compound	space group	system	expt.	functional	remark	result
delta′-LiAl<sub>3</sub>	Pm-3m, No. 221	-	-	r²SCAN+D3(BJ)-ATM	-	volume per atom 15.8 Å^3/atom
Ga1 In1 Sc2 Se6	R3, No. 146	(0001)-plane biaxial strain: +2%	-	DFT-PBEsol	-	calculated VBM–CBM gap 0.92 eV
Co4 Rh11 Zn1	P2/m, No. 10	-	-	DFT-PBE	-	enthalpy of formation 0.40 eV per atom
Au2 Sc1	I4/mmm, No. 139	-	formation enthalpy = -250.2 kJ/mol, or -0.8644 eV/atom (high-temperature direct synthesis calorimetry)	DFT-PBEsol	-	enthalpy of formation -0.85 eV per atom
Se2 Ti1	-	free-standing 2D crystal, -3% equibiaxial in-plane strain	-	DFT-PBEsol	without LO-TO splitting	top zone-centre optical mode 328 cm^-1
Ge1 Ti1 Zr1	Cmcm, No. 63	(001)-plane biaxial strain: +2.4%	-	PET-MAD-S 1.6 (machine-learned potential)	-	energy difference ΔE with respect to the unstrained lattice 13.10 meV/atom; mean in-plane stress (negative in compression) 4.622 GPa
NbW2S6	-	sheet, -2% biaxial strain in its plane	-	GFN1-xTB (tight binding)	-	density of electronic states g(E) within roughly 0.2 eV on either side of the Fermi level 0.627 states/eV per atom; energy difference ΔE with respect to the unstrained lattice 8.352 meV/atom; avg. in-plane σ<sub>2D</sub> (tension > 0) -2.352 N/m
Se1 Sn1	-	free-standing 2D crystal	-	DFT (r2SCAN)	doubtful: it relaxed to a cell whose proportions differ from the given one's by over 8%	min. optical phonon freq. at Γ (imag. as negative) 51.59 cm^-1
B2 Cr1 Na3 O6	P2<sub>1</sub>/c, No. 14	-	-	PBE+U	-	volume per atom 11.2 Å^3/atom
S1 Sn1	Pnma, No. 62	ε = +2% along [001], all other strain components zero	unstrained S1 Sn1 (orthorhombic, Pnma): smallest direct gap = 1.3 eV (approximate)	GW (G0W0@PBE)	-	calculated smallest valence-to-conduction band gap at the same k-point 1.088 eV
Ge3 Si1 Ti2	C222<sub>1</sub>, No. 20	-	-	MACE-MPA-0 (machine-learned potential)	-	energy relative to the ordered C2 structure -6.800 meV/atom
Ba2SnTiO6	Fm-3m	-2% biaxial strain in the (001) plane	-	PBE0	-	calculated VBM–CBM gap 5.19 eV
hexagonal MoP	-	(0001)-plane biaxial strain: +1.2%	unstrained MoP (P-6m2): density = 7.34 g/cm³; unstrained MoP (WC type, hexagonal, P-6m2): a = 3.23, c = 3.207 Å	DFT-PBEsol	-	lattice parameter along the a axis 3.248 Å; c-axis length 3.149 Å; D<sub>calc</sub> 7.328 g cm⁻³; mean nearest-neighbor separation 2.448 Å; shortest bond length from P to its first coordination sphere 2.448 Å; d<sub>max</sub> from P to its first coordination shell 2.448 Å
Al1 Be2 Ga1 Ir4	R-3m, No. 166	-	-	DFT (r2SCAN)	-	lattice parameter along the a axis 4.118 Å; c-axis length 20.19 Å; D<sub>calc</sub> 14.85 g cm⁻³; mean nearest-neighbor separation 2.495 Å; shortest bond length from Al to its first coordination sphere 2.516 Å; d<sub>max</sub> from Al to its first coordination shell 2.520 Å
Ag2 Pb1	Fm-3m, No. 225	-	-	DFT-PBE	-	avg. Fermi velocity v<sub>F</sub> 9.783 10⁵ m/s
Ag1 C12	P6/mmm, No. 191	-	-	vdW-DF-cx	doubtful: it relaxed to a cell whose proportions differ from the given one's by over 8%; without LO-TO splitting	top zone-centre optical mode 1585 cm^-1